Computed values

When rhombohedral TiAl$_{2}$BaO$_{6}$ [R32, rhombohedral] is calculated with HSE06, the calculated energy band gap is 2.8 eV.
When zircon-type ScAsO4 [I41/amd] is calculated with LDA, the formation energy is -2.5 eV per atom.
When monoclinic Ni$_{2}$GeSi [P2$_{1}$/m, monoclinic] (under biaxial strain of +1.6% in the (100) plane) is calculated with RPBE (remark: doubtful), the energy difference ΔE with respect to the unstrained lattice is 3.607 meV per atom.
When rhombohedral HgCd$_{4}$Se$_{5}$ [R3m, rhombohedral] is calculated with PET-OMat-S (machine-learned potential), the arithmetic mean of the Voigt and Reuss shear moduli is 14.95 GPa, the isotropic Young's modulus in the Voigt–Reuss–Hill (VRH) scheme is 40.27 GPa, the C11 is 68.56 GPa, the C12 is 33.62 GPa, the C13 is 29.26 GPa and the C33 is 72.31 GPa.
We ran PBE+U on tetragonal MnKRbF$_{4}$ [P4/mmm, tetragonal] and found that its lattice constant a is 4.275 angstrom and its lattice parameter c is 13.78 angstrom.
When hexagonal close-packed Ni (+1.6% axial strain in the [1-100] direction) is calculated with r2SCAN, the average DOS within approximately ±0.2 eV of the Fermi level is 1.573 states/eV per atom, the DOS spin polarization near E$_{F}$ is -81.42 %, the maximum site-projected spin moment is 0.698 Bohr magnetons, the energy difference ΔE with respect to the unstrained lattice is 2.696 meV per atom and the uniaxial stress (+ tensile, − compressive) is 4.788 GPa. Experimentally, unstrained Ni (Fm-3m) has an ordered moment of 0.62 μB (for Ni, neutron scattering).
We ran MACE-MPA-0 (machine-learned potential) on tetragonal Zr$_{3}$BaO$_{6}$ [P4/mmm, tetragonal] and found that its mean atomic volume is 15 Å³ per atom.
When face-centered cubic Co is calculated with PBEsol, the C12 is 191.4 GPa, the C44 is 163.1 GPa, the maximum site-projected spin moment is 1.696 Bohr magnetons, the Poisson's ratio (Voigt–Reuss–Hill average) is 0.291, the polycrystalline longitudinal elastic wave velocity v$_{l}$ is 6.482 km s⁻¹ and the v$_{t}$ (polycrystal) is 3.520 km s⁻¹. Experimentally, Co (Fm-3m) has a C12 of 160 GPa (298 K), a C44 of 92 GPa (298 K) and a Poisson's ratio of 0.337 (β (fcc), 298 K). Experimentally, Co (P63/mmc) has a transverse speed of sound of 3.1 km/s (293 K). Experimentally, Co (cubic close-packed (fcc), nanocrystalline, Fm-3m) has an ordered moment of 1.8 μB (film, 21.6 nm, for Co, 300 K, SQUID magnetometry). Experimentally, Co (fcc + hcp) has a longitudinal speed of sound of 5.749 km/s (polycrystal, cast, mixed 33% fcc and 67% hcp).
We ran WC on trigonal SnMgN$_{2}$ [P3m1, trigonal] (under biaxial strain of -1% in the (0001) plane) (remark: without LO-TO splitting) and found that its highest optical phonon frequency at Γ is 652 1/cm.
When CuPt-ordered InGaSb2 [R3m] is calculated with r2SCAN, the mean atomic volume is 32 Å³ per atom.
When trigonal CuCl$_{2}$ [P-3m1, trigonal] is calculated with PBE+D3(BJ), the net magnetization is 0.3 μ_B/atom.
We ran MACE-MPA-0 (machine-learned potential) on PbSrZr2O6 [Fm-3m] and found that its softest optical mode frequency at q = 0 (negative if unstable) is -175.6 1/cm.